K2UO4 (potassium monouranate) [I4/mmm, No. 139], V_O× center (2-fold site), simulation box of 35 atoms / DFT-HSE06 / computed widest gap near the Fermi level: 2.075 eV / computed gap between filled and empty levels: 0.659 eV / net spin moment of the cell: 2 μB / largest spin moment on one atom: 1.083 μB
Zn7MgS8 [P3m1, No. 156], Mg_Zn× center (site 1 of 3), simulation box of 32 atoms / DFT-PBEsol / computed widest gap near the Fermi level: 2.307 eV / computed gap between filled and empty levels: 2.307 eV
Cs4Au2AsBi [Amm2, No. 38], Sb_Bi center, on 1 of 4 sublattice sites / LC-ωPBE / computed widest gap near the Fermi level: 5.971 eV / computed gap between filled and empty levels: 5.971 eV
Zn2CsBO3Cl2 [R32, No. 155] / DSH / computed widest gap near the Fermi level: 8.441 eV / computed gap between filled and empty levels: 8.441 eV
Al2Ga5As2Sb5 [P1, No. 1], Ge_Sb center (site 1 of 5), on 1 of 10 sublattice sites / DFT-HSE06 / computed widest gap near the Fermi level: 0.703 eV / computed gap between filled and empty levels: 0.000 eV
Sn2ZrHf2Se10 [P-3m1, No. 164] / HSE06+D3(BJ) / computed widest gap near the Fermi level: 1.106 eV / computed gap between filled and empty levels: 1.106 eV
SiS2 (silicon(IV) sulfide) [P2_1/c, No. 14], Mo_Si center, on 1 of 12 sublattice sites / DFT (LDA) (remark: doubtful) / computed widest gap near the Fermi level: 1.557 eV
Mo5S7SeTe2, I substituting for Te (site 2 of 2) in a sheet, 16.7% I / DFT-r2SCAN / computed widest gap near the Fermi level: 0.944 eV / computed gap between filled and empty levels: 0.290 eV
CoBa2Si2O7 [P-42_1m, No. 113] / DFT-HSE06 / computed widest gap near the Fermi level: 4.583 eV / computed gap between filled and empty levels: 4.583 eV / largest spin moment on one atom: 2.636 μB
wurtzite-stannite CZSiS, Re_Si center, on 1 of 4 sublattice sites / evGW0@r²SCAN / computed widest gap near the Fermi level: 0.999 eV / computed gap between filled and empty levels: 0.999 eV; vs expt.: undoped Cu2ZnSiS4 (orthorhombic, wurtzite-derived, Pmn21): band gap = 3.04 eV
Pt3TiS8 [P-3m1, No. 164], V_Ti× center, simulation box of 48 atoms / HSE06+D3(BJ) / computed widest gap near the Fermi level: 1.084 eV / computed gap between filled and empty levels: 0.000 eV
In3ZnAsSe4 [P1, No. 1], Ar_i× center, simulation box of 36 atoms / r²SCAN+D3(BJ)-ATM / computed widest gap near the Fermi level: 1.180 eV / computed gap between filled and empty levels: 1.180 eV
KGeH3 (germylpotassium) [Pm, No. 6], Sn_Ge center, on 1 of 6 sublattice sites / TASK / computed widest gap near the Fermi level: 4.290 eV / computed gap between filled and empty levels: 4.290 eV
K2H2FeOF5 [C2/c, No. 15], V_F× center (site 3 of 3), simulation box of 44 atoms / HISS / computed widest gap near the Fermi level: 1.403 eV / computed gap between filled and empty levels: 1.249 eV / net spin moment of the cell: 19 μB / largest spin moment on one atom: 4.304 μB
CuMgP [P4/nmm, No. 129], Si_P center, 6.25% Si doping / DFT-HSE06 / computed widest gap near the Fermi level: 0.465 eV / computed gap between filled and empty levels: 0.000 eV
RuSi4P4 [P1, No. 1], Te_P center (site 4 of 4), on 1 of 24 sublattice sites / DFT-HSE06 / computed widest gap near the Fermi level: 1.821 eV / computed gap between filled and empty levels: 0.000 eV; vs expt.: undoped RuSi4P4 (P1): optical gap = 1.9 eV (at an unstated temperature, by diffuse reflectance)
chalcopyrite silver aluminium telluride, W_Ag center, on 1 of 8 sublattice sites / TM (remark: doubtful: a missing or small moment may come from starting with too little spin, or none) / computed widest gap near the Fermi level: 0.722 eV / computed gap between filled and empty levels: 0.000 eV; vs expt.: undoped AgAlTe2 (chalcopyrite, I-42d): band gap = 2.35 eV
Zr3S4Se2 [P-3m1, No. 164], V_Zr× center (next to 6 S), simulation box of 36 atoms / DD-r²SCANH (remark: doubtful: the moment doesn't fit the electron count, so bands are partly filled on this k-mesh) / computed widest gap near the Fermi level: 0.504 eV / computed gap between filled and empty levels: 0.000 eV / net spin moment of the cell: 0.999 μB / largest spin moment on one atom: 0.100 μB
HfSeH2 [R-3m, No. 166], Li_i× center, simulation box of 32 atoms / HSE06+D3(BJ) / computed widest gap near the Fermi level: 1.290 eV / computed gap between filled and empty levels: 0.000 eV
chalcopyrite zinc tin diphosphide / B3PW91 / computed widest gap near the Fermi level: 2.106 eV / computed gap between filled and empty levels: 2.106 eV; vs expt.: band gap = 1.66 eV
KBr2Cl [Cm, No. 8], Te_Br center (3-fold site), on 1 of 16 sublattice sites / DFT-r2SCAN (remark: doubtful) / computed widest gap near the Fermi level: 0.699 eV
ilmenite-type MgGeO3 [R-3] / r²SCANh / computed widest gap near the Fermi level: 5.721 eV / computed gap between filled and empty levels: 5.721 eV; vs expt.: MgGeO3 (Pbca): optical gap = 5.68 eV (polycrystal, 295 K, diffuse reflectance)
Ge8SSe6Te [P1, No. 1], Ag_Ge center (site 4 of 8), on 1 of 24 sublattice sites / DFT-HSE06 (remark: doubtful: it relaxed to a cell whose proportions differ from the given one's by over 8%) / computed widest gap near the Fermi level: 0.537 eV / computed gap between filled and empty levels: 0.000 eV
GaYI4 [C2/m, No. 12], O_i× center, simulation box of 36 atoms / RS-DDH / computed widest gap near the Fermi level: 2.167 eV / computed gap between filled and empty levels: 2.167 eV
NaTlO [Pmmn], Pb substituting for Tl, 1 in 8 / TPSS / computed widest gap near the Fermi level: 0.810 eV / computed gap between filled and empty levels: 0.000 eV
wurtzite cadmium(II) telluride, Ge_Te center, 5.56% Ge doping / AK13 / computed widest gap near the Fermi level: 1.526 eV / computed gap between filled and empty levels: 0.000 eV; vs expt.: CdTe (P63mc): band gap = 1.47 eV (film, UV-Vis absorption)
delafossite CuLaO2 [R-3m, No. 166] / DFT-HSE06 / computed widest gap near the Fermi level: 3.969 eV / computed gap between filled and empty levels: 3.969 eV
ZnSn2PbS4 [Cm, No. 8] / TASK / computed widest gap near the Fermi level: 2.030 eV / computed gap between filled and empty levels: 2.030 eV
Hg2CdS2Se [C2, No. 5] / HSE06+D3(BJ) / computed widest gap near the Fermi level: 1.712 eV / computed gap between filled and empty levels: 1.712 eV
GaInCdSe2Te2 [C2, No. 5], Br_Se center, on 1 of 10 sublattice sites / DFT-PBEsol / computed widest gap near the Fermi level: 0.861 eV / computed gap between filled and empty levels: 0.000 eV
TiZr2S6, V_Zr× center in a sheet, simulation box of 27 atoms / HISS / computed widest gap near the Fermi level: 2.229 eV / computed gap between filled and empty levels: 2.229 eV
ZnCdO2 [Cmmm, No. 65], Sb_Cd center, on 1 of 8 sublattice sites / GAM / computed widest gap near the Fermi level: 1.175 eV / computed gap between filled and empty levels: 0.000 eV